Simulation summary

copper indium diselenide (CuInSe2) in R3m | DFT (r2SCAN) | cell volume per atom 24.6 Å³ per atom; vs lab value: CuInSe2 (I-42d): volume 24.24 Å³/atom (diffraction)
V8Co in I4/mmm | optPBE-vdW | electronic density of states near the Fermi level (within about 0.2 eV) 1.161 states/eV per atom
WIr4Ag3 in I4/mmm | DFT (PBEsol) | single-crystal elastic constant C33 305.8 GPa | single-crystal elastic constant C44 107.4 GPa | ν (Hill average) 0.328 | longitudinal wave speed c_L in a polycrystal 4.583 km/s | speed of sound (shear waves, polycrystal) 2.320 km/s | Debye temperature from elastic wave velocities 313.2 K
Sr3MgZr4O12 in P-42m | DFT (r2SCAN) | formation enthalpy -3.48 eV/atom
Be2Hg3S4Se in Imm2 | MS-PBEl | reciprocal of the direction-averaged inverse hole effective mass 0.250 mₑ
K2ZrPoO6 in Fm-3m | DFT (PBEsol) | ν (Hill average) 0.228 | longitudinal wave speed c_L in a polycrystal 6.909 km/s | speed of sound (shear waves, polycrystal) 4.101 km/s | Debye temperature from elastic wave velocities 561.6 K
DyAgCu3Au in R3m | MACE-MPA-0 (machine-learned potential) | formation enthalpy -0.31 eV/atom
Nb2CoAl4 in Cm | DFT (r2SCAN) | electronic density of states near the Fermi level (within about 0.2 eV) 0.401 states/eV per atom | DOS spin polarization near E_F -3.20 % | maximum local spin moment 1.496 Bohr magnetons
Cr3Si-type Nb3Pt | DFT (LDA) | electronic density of states near the Fermi level (within about 0.2 eV) 1.303 states/eV per atom
CrRuCo4Al2 in R-3m | PBEsol+SOC | magnetic moment per atom 0.95 Bohr magnetons per atom
SrHOCl in P63mc | DFT (PBEsol) | average electron effective mass 0.40 mₑ
MgLa2MnO6 in R-3 | DFT (PBEsol) | magnetic moment per atom 0.30 Bohr magnetons per atom
Ni3AuC in Pm-3m | DFT (PBEsol) | formation enthalpy 0.06 eV/atom
As2TeO6 in Aea2 | DFT (PBEsol) (remark: doubtful: two programs disagree under PBEsol) | calculated band gap 0.61 eV
Mg5HgS4Te2 in P3m1 | MS0 | reciprocal of the direction-averaged inverse hole effective mass 0.521 mₑ
In6P4AsSb in P3m1 | GFN1-xTB (tight binding) | cell volume per atom 27.9 Å³ per atom